Simulation summary

LDA gives L12 Al<sub>3</sub>Zr a volume of 16.5 Å³ per atom. Experimentally, Al3Zr (I4/mmm) has a volume of 17.34 Å³/atom (diffraction).

CHGNet 0.3.0 (machine-learned potential) predicts that ordered Ga<sub>0.5</sub>In<sub>0.5</sub>N [R3m, #160] has a volume of 13.8 Å³ per atom.

r²SCAN gives rock salt CaS (+0.8% (111) biaxial strain) a volume of 23.4 Å³ per atom. When unstrained CaS (Fm-3m) is measured, the volume is 23.03 Å³/atom (diffraction).

AM05 predicts that NbAs [I41md] has a volume of 17.3 Å³ per atom. Experimentally, NbAs (I41md) has a volume of 17.39 Å³/atom (diffraction).

GGA-PBEsol gives InTi<sub>2</sub>C [P6<sub>3</sub>/mmc, #194] a volume of 14.7 Å³ per atom.

WC predicts that hexagonal TiB<sub>2</sub> has a volume of 8.5 Å³ per atom. When it is measured, the volume is 8.55 Å³/atom (diffraction).

optB88-vdW predicts that ordered Sn<sub>0.25</sub>Si<sub>0.75</sub> [P-4m2, #115] has a volume of 24.5 Å³ per atom.

GGA-PBEsol gives RhLaSi<sub>3</sub> [I4mm, #107] a volume of 17.6 Å³ per atom.

PET-OMat-S (machine-learned potential) predicts that face-centered cubic Al has a volume of 16.4 Å³ per atom. In the lab, it shows a volume of 16.41 Å³/atom (diffraction).

GGA-PBEsol gives Ag<sub>2</sub>H [P-3m1, #164] a volume of 12.0 Å³ per atom.

GGA-PBEsol predicts that rock salt TiC [Fm-3m, #225] (P = 3 GPa) has a volume of 9.8 Å³ per atom. Experiment gives TiC (Fm-3m) at ambient pressure a volume of 10.13 Å³/atom (diffraction).

GGA-PBEsol gives AuCs [Pm-3m, #221] (+2.4% (110) biaxial strain) a volume of 36.9 Å³ per atom. When unstrained AuCs (Pm-3m) is measured, the volume is 38.60 Å³/atom (293 K, diffraction).